{"formula": "NbSeBr3", "sg": "P2/c", "xc": "HSE06", "calculated band gap E_g [eV]": 1.69}
{"formula": "lithium vanadium oxide Li3VO4", "sg": "Pmn2_1", "xc": "HSE06", "calculated direct band gap [eV]": 5.81, "measured": "optical gap = 3.87 eV (single crystal, UV-visible transmission edge)"}
{"formula": "chalcopyrite CdGeP2", "sg": "I-42d", "xc": "evGW0", "calculated band gap E_g [eV]": 1.73, "measured": "band gap = 1.8 eV (0 K)"}
{"formula": "titanium silicide Ti8Si", "sg": "C2/m", "xc": "r2SCAN", "remark": "the magnetic order is undecided", "net magnetic moment μ [μ_B/atom]": 0.00}
{"formula": "Hf5Ge3B (0001) surface", "sg": "P6_3/mcm", "xc": "r2SCAN", "E_surf [J/m²]": 2.04}
{"formula": "yttrium aluminum sulfide Y2AlS", "sg": "Cmcm", "xc": "r2SCAN", "shear modulus of elasticity [GPa]": 33, "Young's modulus of elasticity [GPa]": 85}
{"formula": "TiRu4Al3 intermetallic", "sg": "I4/mmm", "case": "(116) face", "xc": "RPBE", "E_surf [J/m²]": 2.27}
{"formula": "CuSbS", "sg": "Pnma", "xc": "the study of doping limits (r²SCAN, against HSE06's band edges)", "E_CBM − E_pin for n-type doping [eV]": -0.06, "p-type doping limit above the VBM [eV]": -0.81, "lower of the n-type and p-type doping limits [eV]": -0.81}
{"formula": "Rb2Pd3Se4", "sg": "Fddd", "case": "neutral Se vacancy, Se-rich", "xc": "r2SCAN", "energy of formation [eV]": 2.22}
{"formula": "InGaTe2", "sg": "I4/mcm", "xc": "PBEsol", "shear modulus of elasticity [GPa]": 18, "Young's modulus of elasticity [GPa]": 45}
{"formula": "sodium hafnium oxide Na2HfO3", "sg": "C2/m", "xc": "r2SCAN", "calculated direct band gap [eV]": 5.45}
{"formula": "Sr3Ir intermetallic", "sg": "R-3", "xc": "r²SCAN+rVV10", "formation energy from the elements [eV atom⁻¹]": -0.07}
{"formula": "Ti4Nb3Mo2", "sg": "P-1", "xc": "r2SCAN", "ρ_calc [g/cm^3]": 7.22, "energy relative to the most stable decomposition products [meV/atom]": 33, "cohesive energy (E_coh) [eV atom⁻¹]": 5.51, "D(E_F) [per eV per atom]": 1.18}
{"formula": "Sc5ZrCo4", "sg": "P4/mmm", "case": "(001) surface", "xc": "RPBE", "E_ads(C) from RPBE [eV]": -0.271, "*CH3 adsorption energy ΔE from RPBE [eV]": 0.17, "E_ads(C) − E_ads(CH3) (RPBE) [eV]": -0.44}
{"formula": "AgZnGaSe3", "sg": "Cm", "case": "neutral Ag vacancy, Ag-rich", "xc": "r²SCAN+rVV10", "energy of formation [eV]": 0.35}
{"formula": "Nb2Cr2C3", "sg": "R-3m", "case": "(0001) surface", "xc": "PET-MAD", "E_ads(H2O, molecular) (MLIP energies and geometries) [eV]": -0.70}
{"formula": "titanium tantalum oxide Ti2TaO6", "sg": "P-31m", "xc": "r2SCAN", "ρ_calc [g/cm^3]": 6.45, "energy relative to the most stable decomposition products [meV/atom]": 27, "cohesive energy (E_coh) [eV atom⁻¹]": 7.01}
{"formula": "MgSnSb2", "sg": "I-42d", "case": "compare: mixture", "xc": "LDA", "volume in the local-density approximation [Å3/atom]": 33.32, "energy of formation ΔE_f (DFT-LDA) [eV atom⁻¹]": -0.106}
{"formula": "gadolinium scandium oxide GdScO2", "sg": "R-3m", "case": "Si_i center", "xc": "r2SCAN", "remark": "may include the filling of a band", "binding energy of a single interstitial Si atom [eV]": -2.18}
{"formula": "erbium manganese oxide ErMn2O5", "sg": "Pbam", "xc": "r²SCAN+U", "bulk modulus B [GPa]": 181}
{"formula": "SrZnCl4", "sg": "I41/a", "xc": "HSE06", "calculated band gap E_g [eV]": 5.89}
{"formula": "Sr2SiS4", "sg": "P21/m", "xc": "r²SCAN+rVV10", "volume per atom [Å3/atom]": 24.1}
{"formula": "Sn7Mg8SiAs16", "sg": "I-4", "xc": "HSEsol", "ρ_calc [g/cm^3]": 4.41, "energy relative to the most stable decomposition products [meV/atom]": 4}
{"formula": "MnNi4Zn3 intermetallic", "sg": "I4/mmm", "case": "(101) face, slab: large", "xc": "r2SCAN", "r2SCAN-calculated hydrogen adsorption energy ΔE_H [eV]": -0.72, "r2SCAN-calculated sulfur adsorption energy ΔE_S [eV]": -2.00, "hydrogen adsorption energy minus sulfur adsorption energy with the r2SCAN meta-GGA functional [eV]": 1.29}
{"formula": "Ga16Mg7CaSi8As32", "sg": "I-42m", "xc": "r²SCANh", "volume per atom [Å3/atom]": 23.2}
{"formula": "γ-TeO2", "sg": "P212121", "xc": "r2SCAN", "ρ_calc [g/cm^3]": 5.60, "energy relative to the most stable decomposition products [meV/atom]": -64, "cohesive energy (E_coh) [eV atom⁻¹]": 3.71, "measured": "TeO2 (P41212): cohesive energy = 3.57 eV per atom (heats of formation); TeO2 (paratellurite, P43212): density = 6.018 g/cm³ (X-ray)"}
{"formula": "zirconium carbide Zr32C31", "sg": "Pm-3m", "case": "without spin polarization", "xc": "r2SCAN", "ρ_calc [g/cm^3]": 6.53, "cohesive energy (E_coh) [eV atom⁻¹]": 7.64, "D(E_F) [per eV per atom]": 0.14}
{"formula": "Sc4HfN4", "sg": "I4/m", "xc": "PBEsol", "volume per atom [Å3/atom]": 12.5}
{"formula": "CoSrAsH", "sg": "P4/nmm", "xc": "r2SCAN", "calculated band gap E_g [eV]": 0.00}
{"formula": "epsilon-SnCu3 (010) surface", "sg": "Cmcm", "xc": "RPBE", "E_ads(H) from RPBE [eV]": -0.128}
{"formula": "Bi2Sb2Te3", "sg": "R-3m", "xc": "r²SCAN+rVV10", "volume per atom [Å3/atom]": 33.6}
{"formula": "Cd8Ag16GeSi7S32 (100) surface", "sg": "Cm", "xc": "r2SCAN", "E_surf [J/m²]": 0.23}